Computed values

Calculations on H_{O} (next to 1 Al and 1 Si) in sillimanite (Al2O5Si) (1 of 20 replaced) with HSE06 hybrid DFT yield a theoretical widest gap in the density of states around EF of 4.377 eV, a theoretical highest occupied to lowest unoccupied eigenvalue gap of 2.131 eV, a total magnetic moment per cell of 1 μ_B and a largest atomic spin magnetic moment of 0.125 μ_B. As measured, undoped Al2O5Si (Pnma) has a band gap of 9.1 eV (single crystal, XPS valence edge plus core-level electron energy loss onset).
Calculations on Si_{O} in rutile O2Sn [P42/mnm] (1 of 16 replaced) with HSE06 hybrid DFT yield a theoretical widest gap in the density of states around EF of 1.699 eV and a theoretical highest occupied to lowest unoccupied eigenvalue gap of 0.836 eV. Experiment gives undoped O2Sn (rutile, P42/mnm) a band gap of 3.62 eV (298 K).
With WC, we obtain for Ag_{Zn} in chalcopyrite GeP2Zn [I-42d] (1 of 10 replaced) a theoretical widest gap in the density of states around EF of 0.954 eV and a theoretical highest occupied to lowest unoccupied eigenvalue gap of 0.000 eV. When undoped GeP2Zn (chalcopyrite, I-42d) is measured, the band gap is 2.2 eV (0 K, direct).
With DFT-LDA, we obtain for Co_{S} (site 3 of 8) in AsS2 [P21] (1 of 16 replaced) (remark: doubtful) a theoretical widest gap in the density of states around EF of 0.394 eV.
Calculations on Br_{Te} (8-fold site) in PbTe3Tl4 [I4/mcm] (1 of 12 replaced) with rMS-RPBEl yield a theoretical widest gap in the density of states around EF of 0.210 eV and a theoretical highest occupied to lowest unoccupied eigenvalue gap of 0.000 eV. When undoped PbTe3Tl4 (tetragonal, I4/mcm) is measured, the band gap is 0.19 eV (single crystal, ellipsometry / UV-vis diffuse reflectance).
Calculations on neutral Li_{i} in AlGa3P2Sb2 [Amm2] (calculated in a cell of 32 atoms) with HSE06 hybrid DFT yield a theoretical widest gap in the density of states around EF of 0.816 eV and a theoretical highest occupied to lowest unoccupied eigenvalue gap of 0.000 eV.
Calculations on Bi_{Pb} in F3FrPb [R3c] (1 of 6 replaced) with HSE06 hybrid DFT yield a theoretical widest gap in the density of states around EF of 2.135 eV, a theoretical highest occupied to lowest unoccupied eigenvalue gap of 1.530 eV, a total magnetic moment per cell of 1 μ_B and a largest atomic spin magnetic moment of 0.401 μ_B.
With HSE06 hybrid DFT, we obtain for Cu_{Mg} in La2MgO6Si [R-3] (1 of 7 replaced) (remark: doubtful) a theoretical widest gap in the density of states around EF of 3.305 eV.
With B3LYP, we obtain for Mo4S2Se5Te [P3m1] a theoretical widest gap in the density of states around EF of 0.898 eV and a theoretical highest occupied to lowest unoccupied eigenvalue gap of 0.898 eV.
With r2SCAN meta-GGA, we obtain for Mg_{Ag} (site 1 of 2) in AgCrS4Ti [P2/m] (1 of 4 replaced) (remark: doubtful: the moment doesn't fit the electron count, so bands are partly filled on this k-mesh) a theoretical widest gap in the density of states around EF of 0.316 eV and a theoretical highest occupied to lowest unoccupied eigenvalue gap of 0.000 eV.
Calculations on neutral V_{O} (site 4 of 4) in kaliochalcite (Cu2H3KO10S2) (calculated in a cell of 36 atoms) with r2SCAN meta-GGA yield a theoretical widest gap in the density of states around EF of 3.076 eV and a theoretical highest occupied to lowest unoccupied eigenvalue gap of 0.652 eV.
Calculations on Pb3SSe2 [P21/m] with WC yield a theoretical widest gap in the density of states around EF of 0.250 eV and a theoretical highest occupied to lowest unoccupied eigenvalue gap of 0.250 eV.
With HSE06 hybrid DFT, we obtain for Si_{As} (site 6 of 6) in Al2As6Ga3In [P1] (1 of 12 replaced) a theoretical widest gap in the density of states around EF of 0.925 eV and a theoretical highest occupied to lowest unoccupied eigenvalue gap of 0.000 eV.
Calculations on H_{O} (3-fold site) in Mg3O8V2 [R-3m] (1 of 32 replaced) with PBEsol0 yield a theoretical widest gap in the density of states around EF of 3.731 eV, a theoretical highest occupied to lowest unoccupied eigenvalue gap of 3.731 eV, a total magnetic moment per cell of 1 μ_B and a largest atomic spin magnetic moment of 0.773 μ_B. Experimentally, undoped Mg3O8V2 (Cmce) has an optical gap of 3.85 eV (fundamental absorption boundary, optical absorption).
With CAM-B3LYP, we obtain for In substituting for V in SrVSi2O7 [P21/m] (1 in 4) a theoretical widest gap in the density of states around EF of 3.956 eV, a theoretical highest occupied to lowest unoccupied eigenvalue gap of 3.329 eV, a total magnetic moment per cell of 2 μ_B and a largest atomic spin magnetic moment of 0.838 μ_B.
With HSE06 hybrid DFT, we obtain for C_{N} (next to 2 In, 2 Sc and 2 Y) in In3N8Sc3Y2 [P-4m2] (1 of 16 replaced) (remark: doubtful) a theoretical widest gap in the density of states around EF of 0.668 eV.
With HISS, we obtain for PdPbF6 [R-3m] a theoretical widest gap in the density of states around EF of 4.022 eV and a theoretical highest occupied to lowest unoccupied eigenvalue gap of 4.022 eV.
With HSE06 hybrid DFT, we obtain for B substituting for Ge in thortveitite-type Sc2Ge2O7 [C2/m] (1 in 6) a theoretical widest gap in the density of states around EF of 3.336 eV, a theoretical highest occupied to lowest unoccupied eigenvalue gap of 2.677 eV, a total magnetic moment per cell of 1 μ_B and a largest atomic spin magnetic moment of 0.618 μ_B.
With HISS, we obtain for As_{Cu} in chalcopyrite CuInS2 [I-42d] (1 of 8 replaced) a theoretical widest gap in the density of states around EF of 1.538 eV and a theoretical highest occupied to lowest unoccupied eigenvalue gap of 1.538 eV. When undoped CuInS2 (I-42d) is measured, the band gap is 1.5 eV (optical absorption and thermoreflectance).
Calculations on a neutral O vacancy (site 2 of 3) in HfSn3O8 [Immm] (24-atom cell) with HSE06 hybrid DFT yield a theoretical widest gap in the density of states around EF of 2.191 eV and a theoretical highest occupied to lowest unoccupied eigenvalue gap of 2.191 eV.
Calculations on Li2BaAs2 [I4/mmm] with HSE06 hybrid DFT yield a theoretical widest gap in the density of states around EF of 0.607 eV and a theoretical highest occupied to lowest unoccupied eigenvalue gap of 0.607 eV.
Calculations on hexagonal Gd2O2S [P-3m1] with HSE06 hybrid DFT yield a theoretical widest gap in the density of states around EF of 4.141 eV, a theoretical highest occupied to lowest unoccupied eigenvalue gap of 4.141 eV and a largest atomic spin magnetic moment of 6.847 μ_B. Experiment gives it an optical gap of 4.6 eV (roughly, at an unstated temperature) and an ordered moment of 6.78 μB (powder, for Gd, 1.8 K, magnetisation plateau above 12 T).
Calculations on Ni_{Cu} in spinel Cu2GeO4 (1 of 8 replaced) with r2SCAN meta-GGA (remark: not the ground state) yield a theoretical widest gap in the density of states around EF of 0.732 eV and a theoretical highest occupied to lowest unoccupied eigenvalue gap of 0.732 eV.
With HSE06 hybrid DFT, we obtain for Nb_{Ti} in a sheet of S6Sn2Ti (1 of 4 replaced) a theoretical widest gap in the density of states around EF of 1.152 eV and a theoretical highest occupied to lowest unoccupied eigenvalue gap of 0.000 eV.
Calculations on a neutral Zn vacancy (next to 4 Te) in HgZn3STe3 [P3m1] (32-atom cell) with TM yield a theoretical widest gap in the density of states around EF of 0.289 eV and a theoretical highest occupied to lowest unoccupied eigenvalue gap of 0.000 eV.
Calculations on Ta_{V} in O7P2V [C2/c] (1 of 4 replaced) with HSE06 hybrid DFT (remark: doubtful) yield a theoretical widest gap in the density of states around EF of 1.824 eV.
With HSE06 hybrid DFT, we obtain for CsAuNH3 [C2/c] a theoretical widest gap in the density of states around EF of 1.109 eV and a theoretical highest occupied to lowest unoccupied eigenvalue gap of 1.109 eV.
With HSE06 hybrid DFT, we obtain for Sc_{In} (site 2 of 2) in ordered In0.6Ga0.4N [I-4m2] (1 of 15 replaced) a theoretical widest gap in the density of states around EF of 1.326 eV and a theoretical highest occupied to lowest unoccupied eigenvalue gap of 1.326 eV.
Calculations on neutral P_{Al} (next to 2 As and 2 P) in Al4As2PSb [Amm2] (calculated in a cell of 32 atoms) with HSE06 hybrid DFT yield a theoretical widest gap in the density of states around EF of 0.774 eV and a theoretical highest occupied to lowest unoccupied eigenvalue gap of 0.774 eV.
With r2SCAN meta-GGA, we obtain for a neutral Zn-on-Hg antisite (site 2 of 2) in Hg2Zn3Se5 [Cm] (30-atom cell) a theoretical widest gap in the density of states around EF of 0.401 eV and a theoretical highest occupied to lowest unoccupied eigenvalue gap of 0.401 eV.
With SG4, we obtain for Li_{Mg} (site 2 of 3) in Cd3Mg3SSe5 [Cm] (1 of 9 replaced) a theoretical widest gap in the density of states around EF of 1.570 eV and a theoretical highest occupied to lowest unoccupied eigenvalue gap of 0.000 eV.
With HSE06 hybrid DFT, we obtain for a two-dimensional structure of At2Cd a theoretical widest gap in the density of states around EF of 2.816 eV and a theoretical highest occupied to lowest unoccupied eigenvalue gap of 2.816 eV.